[r2SCAN+U] tetragonal O4 Ta1 Ti1 (space group #109): volume = 11.4 Å³ per atom
[r2SCAN meta-GGA] tetragonal Au1 Mn1 (space group #123): magnetization M = 0.00 μ_B/atom
[r2SCAN meta-GGA] Ca3Al2Sb4 (space group Pnnm): density = 4.16 g/cc, ΔE vs. competing phases = 6 meV atom⁻¹, energy of cohesion = 3.47 eV/atom
[r2SCAN meta-GGA] trigonal Ga1 O6 Sb1 Th1 (space group #149): bulk modulus B = 182 GPa
[r2SCAN meta-GGA] orthorhombic La1 Pd2 (space group #63): enthalpy of formation = -0.84 eV/atom
[HSE06 hybrid DFT] orthorhombic Ba1 Cu1 S3 Y1 (space group #63): a-axis lattice thermal conductivity at 300 K (BTE, HSE06) = 3.50 W/mK, lattice contribution to the thermal conductivity along b at 300 K (Boltzmann transport, HSE06 hybrid functional) = 1.76 W/mK, lattice thermal conductivity along the c axis at 300 K (BTE, HSE06) = 1.84 W/mK, Λ50 at 300 K (phonon BTE, HSE06) = 14.4 nm, average isotopically pure lattice thermal conductivity at 300 K (BTE, HSE06) = 2.38 W/mK, Γ_4ph/Γ_total of heat-carrying modes (300 K, BTE, HSE06) = 14.3 %
[r2SCAN+rVV10] monoclinic K1 Pb4 S5 (space group #12): calculated electronic band gap = 0.00 eV
[r2SCAN+rVV10] alpha-BaCu2Se2: r2SCAN phonon thermal conductivity in the a direction at 300 K from Boltzmann transport theory = 0.75 W/mK, b-axis lattice thermal conductivity at 300 K from the Boltzmann transport equation with r2SCAN = 1.02 W/mK, r2SCAN BTE lattice thermal conductivity along c at 300 K = 0.83 W/mK, phonon mean free path at 50% cumulative lattice thermal conductivity at 300 K (BTE, r2SCAN) = 14.1 nm, lattice contribution to the thermal conductivity at 300 K (directional average, single isotope per element, r2SCAN + BTE) = 0.87 W/mK, 4-phonon to total scattering rate ratio for heat-carrying modes (phonon BTE, r2SCAN, 300 K) = 13.0 %; vs measured: thermal conductivity = 1.06 W/(m K) (polycrystal, 97% dense, 303 K, laser flash)